* Rh4CuZnGa2 in P4/mmm, P4/mmm order with 100% unlike pairs: SOGGA average DOS within approximately ±0.4 eV of the Fermi level 0.679 states/eV per atom
* Zr4AlN5 in #166, lattice parameters set to Zr4CrN5 values: DFT-r2SCAN computed electronic band gap 0.00 eV
* C14H12N2Se4 in #2, at p = 2 GPa: r2SCAN+D4 directional harmonic mean hole mass ⟨1/m_h*⟩⁻¹ 2.206 mₑ
* PbHg4Se5 in #119: vdW-DF3-opt2 volume 31.7 Å3/atom
* nitronium nitrate (nitric anhydride): LMBJ computed electronic band gap 2.59 eV
* ilmenite-type ZnGeO3 in R-3: TASK computed E_g (direct) 4.300 eV
* molybdenum dioxide in #160: MACE-MPA-0+D3(BJ) (machine-learned potential) arithmetic mean of the Voigt and Reuss shear moduli 28.51 GPa, polycrystalline Young's modulus (Hill) 69.98 GPa, elastic modulus C11 206.6 GPa, elastic modulus C12 84.11 GPa, elastic modulus C13 -11.57 GPa, elastic modulus C33 32.00 GPa
* PtNb2Se6 in #12, at p = 2 GPa: r2SCAN+D3(BJ) unit cell dimension a 12.18 Å, unit-cell parameter b 3.354 Å, unit-cell edge length c 10.25 Å, crystallographic density D_x 7.506 g/cm^3, nearest-neighbor distance averaged over all atoms 2.517 Å, minimum distance from Nb to its nearest neighbors 2.590 Å
* Mo2Ni7 in #12: DFT-PBEsol (remark: doubtful: it relaxed to a cell whose proportions differ from the given one's by over 8%) R(589 nm) 69.42 %, real refractive index (589 nm) 3.322, k at 589 nm 4.978, real refractive index (193 nm) 0.940, k at 193 nm 1.941
* ordered Mg0.5Cd0.5Te in #38: DFT-HSE06 computed electronic band gap 2.18 eV
* niggliite (PtSn), +1.5% (11-20) biaxial strain: BLYP average DOS within approximately ±0.2 eV of the Fermi level 0.406 states/eV per atom, average Fermi velocity 8.857 10⁵ m/s
* molybdenum in #229, -0.75% (111) biaxial strain: AM05 volume 15.2 Å3/atom [experimental value: unstrained Mo (Im-3m): volume 15.57 Å³/atom (diffraction)]
* Sn2ZnO2Cl2 in #12: rev-vdW-DF2 formation energy from the elements -1.41 eV/atom
* VFeCoGa in F-43m, -0.8% uniaxial strain along [001]: MS1 computed electronic band gap 0.00 eV
* Ba2NiPtO6 in #156: DFT-HSE06 computed E_g (direct) 2.448 eV
* Sb6SeS5 in #1, at p = 2 GPa: r2SCAN+D3(BJ) average DOS within approximately ±0.4 eV of the Fermi level 0.135 states/eV per atom
* Sr2Cu2ZnO2Se2 in #139: WC (remark: doubtful: it includes the strain energy of another functional's geometry) formation energy from the elements -1.46 eV/atom
* Na4ZnSb2 in R-3m: DFT-r2SCAN computed E_g (direct) 1.359 eV
* Ti2CoAl3 in #166: DFT-HSE06 average DOS within approximately ±0.2 eV of the Fermi level 0.490 states/eV per atom
* Y4BSeS2 in #65: DFT-PBEsol average DOS within approximately ±0.4 eV of the Fermi level 0.300 states/eV per atom
* YNi2Mg3 in #191: HSE03 volume 18.7 Å3/atom
* 1T-niobium diselenide in #164, -1.2% [11-20] uniaxial strain: rVV10 volume 22.5 Å3/atom [experimental value: unstrained NbSe2 (P-6m2): volume 22.24 Å³/atom (diffraction)]
* ordered SiS1.5Se0.5 in #42, at p = 12 GPa: DFT-r2SCAN average DOS within approximately ±0.2 eV of the Fermi level 0.333 states/eV per atom
* CdAl4SbAs3Se in Pm, +0.75% biaxial strain in the (100) plane: DFT-PBEsol electron effective mass 0.09 mₑ
* AuCu4Ni2 in #2: DFT-HSE06 average DOS within approximately ±0.2 eV of the Fermi level 0.296 states/eV per atom
* SrAuSe2 in #12: DFT-PBEsol (remark: doubtful: the cells may differ in a second way, such as a distortion that only some of them made, so their differences needn't come from the stated change) formation energy from the elements -0.80 eV/atom
* Si5C3 in #115: vdW-DF-C09 (remark: doubtful) average DOS within approximately ±0.2 eV of the Fermi level 0.260 states/eV per atom
* NiAl3 in P63/mmc, on the lattice of IrAl3: PBEsol+DMFT largest long-lived d-shell local moment in the paramagnetic state 0.043 μB, highest instantaneous on-site magnetic moment of the d electrons 0.980 μB, effective mass enhancement 1.077
* hexagonal gadolinium(III) oxide in #164, -1.6% (11-20) biaxial strain: DFT-HSE06 net spin moment 2.80 Bohr magnetons per atom
* Zr2Ti2Ru3N7 in R3m, -1.5% biaxial strain in the (0001) plane, other dimensions held: DFT-HSE06 computed electronic band gap 0.00 eV
* BaCeCo2O6 in #123: PET-OMat-S (machine-learned potential) volume 11.7 Å3/atom
* ZnY2GeN4 in #121: DFT-r2SCAN directional harmonic mean hole mass ⟨1/m_h*⟩⁻¹ 1.609 mₑ